Computed values

* orthorhombic Pr1 S3 Sm1 (Pnma, no. 62): r²SCAN+rVV10 formation energy from the elements -2.43 eV atom⁻¹
* orthorhombic Pd1 Y1 (Pnma, no. 62): DFT (r2SCAN) cell volume per atom 22.3 A^3/atom
* tetragonal Sc4 Se3 Si1 (I4/mmm, no. 139): DFT (r2SCAN) cell volume per atom 20.4 A^3/atom
* cubic Cu1 Mg3 O4 (Pm-3m, no. 221): hybrid DFT (HSE06) calculated minimum direct band gap 2.00 eV, volumetric mass density 4.46 g/cc, decomposition energy ΔEd (compound minus competing phases) 56 meV atom⁻¹
* Cd5Te4S (I-4), temperature: 300: hybrid DFT (HSE06) largest eigenvalue of the κl tensor at room temperature (HSE06 + BTE) 5.05 W/(m K), mean phonon thermal conductivity κph at room temperature for isotopically pure material (Boltzmann transport, HSE06) 4.89 W/(m K), proportion of heat-carrying phonon scattering due to 4-phonon interactions at room temperature (Peierls-Boltzmann equation, HSE06 hybrid functional) 18.6 %, HSE06 BTE mean free path Λ50 at 50% thermal conductivity accumulation at room temperature 234.4 nm, κ_lat (a axis, 300 K, HSE06 BTE) 5.05 W/(m K), κL along b at room temperature (BTE, HSE06) 5.05 W/(m K)
* orthorhombic Cs1 S3 Sc1 Zn1 (Cmcm, no. 63): DFT (r2SCAN) cell volume per atom 25.2 A^3/atom
* hexagonal Hf1 Se1 (P-6m2, no. 187): DFT (r2SCAN) calculated energy band gap 0.00 eV
* cubic Au1 Cd1 In1 (F-43m, no. 216): Ziman's formula (on r²SCAN's electron-phonon coupling, with PBEsol's spin-orbit correction) relative increase in electron-phonon resistivity with temperature at room temperature in r²SCAN (spin-orbit correction included, if any) 0.343 % per K
* orthorhombic Mn1 O4 V1 (Imma, no. 74): r²SCAN+U rigidity modulus 72 GPa, modulus of elasticity 182 GPa
* cubic Fe13 Ga3 (Pm-3m, no. 221): DFT (r2SCAN) cell volume per atom 12.0 A^3/atom
* TbBiO3 (R3c), temperature: 300: hybrid DFT (HSE06) c-axis κl at room temperature obtained by solving the BTE at the HSE06 level 3.80 W/(m K)
* monoclinic B2 Pt5 (C2/c, no. 15): DFT (PBEsol) incompressibility 254 GPa
* cubic potassium trithioantimonate(III) (P213, no. 198): DFT (r2SCAN) high-frequency relative permittivity 3.70
* orthorhombic Hf1 Ir2 (Cmmm, no. 65): DFT (r2SCAN) cell volume per atom 16.0 A^3/atom
* β-gallium sesquioxide (C2/m, no. 12): an optimally tuned hybrid with spin-orbit coupling calculated energy band gap 5.12 eV; vs measured: band gap 4.7 eV (beta (monoclinic), XPS O 1s energy loss)
* orthorhombic Ga2 S5 Sr2 (Pbca, no. 61): r²SCAN+rVV10 net magnetization 0.00 μB per atom
* orthorhombic Br2 Tl1 (Pnna, no. 52): HSE06+D3 calculated minimum direct band gap 2.81 eV, volumetric mass density 5.54 g/cc, decomposition energy ΔEd (compound minus competing phases) -11 meV atom⁻¹
* orthorhombic Nd2 Pt8 Si1 (140) (Amm2, no. 38): DFT (r2SCAN) WF 4.51 eV
* trigonal Hg2 N1 O1 Ti4 (P-3m1, no. 164): DFT (r2SCAN) volumetric mass density 9.11 g/cc, decomposition energy ΔEd (compound minus competing phases) 46 meV atom⁻¹, E_coh 4.67 eV atom⁻¹, DOS at the Fermi level 0.41 per eV per atom
* La3ScO6 (Ia-3): hybrid DFT (HSE06) net magnetization 0.00 μB per atom
* rhombohedral Fe1 Ho3 O6 (R-3, no. 148): Boltzmann equation in r²SCAN (remark: without scattering by spins) lattice thermal conductivity anisotropy ratio κ_max/κ_min at room temperature (BTE, r2SCAN) 1.21, smallest principal value of the lattice thermal conductivity tensor at room temperature from the Boltzmann transport equation with r²SCAN 7.13 W/(m K), average κL at room temperature (BTE, r2SCAN) 8.12 W/(m K), mean phonon thermal conductivity κph at room temperature and 20 nm grain size calculated with the r2SCAN functional 2.56 W/(m K)
* triclinic Cu3 Ge5 K2 O14 (P-1, no. 2): r²SCAN+U highest zone-centre vibrational wavenumber excluding the longitudinal-optical (LO) shift 898 1/cm, strongest IR peak intensity normalized to the sum of all IR intensities 11 %, IIR of the most intense line 1486 km/mol per formula unit, total integrated infrared absorption intensity per unit volume 40.12 km/mol per Å³
* cubic Cd23 Th6 (Fm-3m, no. 225): DFT (r2SCAN) net magnetization 0.07 μB per atom
* hexagonal Bi1 Sc2 Te1 (P63/mmc, no. 194): r²SCAN+rVV10, from the optical spectrum Drude plasma frequency 3.14 eV